Crystal & Symmetry & System & expt. & Functional & Remark & Highest-frequency Γ mode without LO–TO splitting [cm⁻¹] \\
\hline
Sc3AlN4 & Pm-3m & at 6 GPa & - & DFT (PBEsol) & without LO-TO splitting & 578 \\
zinc aluminate spinel & - & -2.25% uniaxial strain along [110], other dimensions held & unstrained ZnAl2O4 (Fd-3m): highest zone-centre phonon 758 cm⁻¹ (single crystal, Raman) & DFT (PBEsol) & without LO-TO splitting & 773 \\
BaSiN2 & I-42d & +0.8% biaxial strain in the (110) plane & - & DFT (PBEsol) & without LO-TO splitting & 963 \\
Cu2Al3 & P-3m1 & - & - & hybrid DFT (HSE06) & without LO-TO splitting & 347 \\
Mg4ZnO5 & R3m & - & - & DFT (r2SCAN) & without LO-TO splitting & 680 \\
InGeTe2 & R-3m & +1% uniaxial strain along [1-100], other dimensions held & - & PET-OMat-S (machine-learned potential) & without LO-TO splitting & 150 \\
ZrTi2AgN & P4/mmm & +1% uniaxial strain along [110] & - & hybrid DFT (HSE06) & without LO-TO splitting & 618 \\
BaSi2 (barium disilicide) & P4332 & +2% biaxial strain in the (111) plane & BaSi2 (orthorhombic, Pnma): highest zone-centre phonon 486 cm⁻¹ (film, Raman microscopy) & MACE-MPA-0 (machine-learned potential) & without LO-TO splitting & 298 \\
3R-MoSSe & R3m & at 2 GPa & MoSSe (Janus 2H-type monolayer, P3m1): highest zone-centre phonon 444 cm⁻¹ (monolayer, 10 K, Raman) & PET-OMat-S+D3(BJ) (machine-learned potential) & without LO-TO splitting & 438 \\
Sc4PAsBi2 & P2/m & +1.8% shear strain between [010] and [001] & - & DFT (r2SCAN) & without LO-TO splitting & 281 \\
Ra2YAsO6 & Fm-3m & - & - & DFT (PBEsol) & without LO-TO splitting & 688 \\
B2 NiAl & Pm-3m & +2% uniaxial strain along [110] & - & DFT (r2SCAN) & without LO-TO splitting & 316 \\